First-principles data

* InAl4AsPSb3 [#8]: DFT-HSE06 volume per atom 26.9 A^3/atom
* KBeP [#187]: DFT-r2SCAN volume per atom 20.8 A^3/atom
* cubic strontium fluoride: DFT-PBEsol volume per atom 16.0 A^3/atom; vs measured: volume = 16.26 Å³/atom (diffraction)
* Hf3TiSn8 [#89]: PET-OMat-S (machine-learned potential) volume per atom 24.6 A^3/atom
* In6PAs3Sb2 [#156]: r2SCAN+D4 volume per atom 29.9 A^3/atom
* RbO3Br [#160]: DFT (LDA) volume per atom 16.2 A^3/atom
* PtZr2S3Se3 [#156]: DFT (LDA) volume per atom 20.9 A^3/atom
* NdTaSbO [#129]: TM volume per atom 19.9 A^3/atom
* CaZr2Ir2 [#139], +3% biaxial strain in the (001) plane: PET-OMAD-S (machine-learned potential) volume per atom 22.4 A^3/atom
* Nd2Ru2GeSi [#99], at 4 GPa: DFT-HSE06 volume per atom 19.9 A^3/atom
* B2 RuGa [Pm-3m]: PET-OMAD-S (machine-learned potential) volume per atom 13.3 A^3/atom; vs measured: volume = 13.64 Å³/atom (diffraction)
* D022 VAl3 [I4/mmm], +0.8% uniaxial strain along [100]: DFT-PBEsol volume per atom 14.5 A^3/atom
* Ti2PtAuIn2 [#187]: DFT (LDA) volume per atom 17.1 A^3/atom
* Cu4TiTe3S [#8]: DFT-HSE06 volume per atom 22.6 A^3/atom
* K2PbS2O8 [R-3m]: r2SCAN+rVV10 volume per atom 13.6 A^3/atom; vs measured: volume = 14.00 Å³/atom (diffraction)
* Hg3Be2Se5 [#160]: optPBE-vdW volume per atom 25.3 A^3/atom